PET-MAD-S 1.6 (machine-learned potential) run on rhombohedral Al₃Ga₃B₂P₈ in R3m finished: bulk modulus = 94 GPa
DFT (PBEsol) run on CdPb2HgS3Se in Pm finished: mean electron effective mass = 0.47 m_e
HSE06+BSE run on wurtzite aluminum phosphide in P6₃mc finished: refractive index at 589 nm with excitons = 3.117; vs observed: AlP (zincblende, F-43m): refractive index 3 (at 500 nm)
DFT (r2SCAN) run on monoclinic Zn₂Mg₂SeTe₃ in Cm finished: mean electron effective mass = 0.18 m_e
DFT (PBEsol) run on cubic TiZn₆O₈ in Fm3̄m, uniaxial strain ε = -0.75% along [111] finished: volume = 10.3 Å³/atom
DFT (r2SCAN) run on Tl2PtBr5Cl in I4mm finished: mean electronic relative permittivity = 4.762, long-wavelength refractive index (mean over directions) = 2.182
DFT (r2SCAN) run on cubic AlIrTiMg in F4̄3m finished: theoretical smallest direct gap = 1.483 eV
sX-LDA run on AgCuCdSnSe3S in P1 finished: theoretical band gap = 0.67 eV
DFT (r2SCAN) run on orthorhombic BeRbCl₃ in Cmc2₁, uniaxial strain ε = +1.6% along [001] finished: mean transverse strain = -0.537 %
hybrid DFT (HSE06) run on Sc2In3N5 in Imm2 finished: theoretical band gap = 1.93 eV
PET-OMat-S (machine-learned potential) run on orthorhombic Zn₂CdCaSe₄ in Pmm2 (remark: doubtful: the cell is unstable against strain in DFT) finished: bulk modulus = 45 GPa
MACE-MPA-0 (machine-learned potential) run on tetragonal CoNbGe in P4/nmm finished: bulk modulus = 187 GPa
HSE03 run on La2PdTe in R-3m finished: elastic Debye temperature = 178.2 K
GW (G₀W₀@PBEsol) run on half-Heusler BiNiY finished: theoretical band gap = 0.65 eV
DFT (PBEsol) run on cubic tricalcium silicate (Ca₃SiO₅) in P4̄3m finished: volume = 13.4 Å³/atom; vs observed: Ca3SiO5 (Cm): volume 13.36 Å³/atom (diffraction)
N12 run on orthorhombic AlGaCuTa in Pmmm finished: volume = 14.5 Å³/atom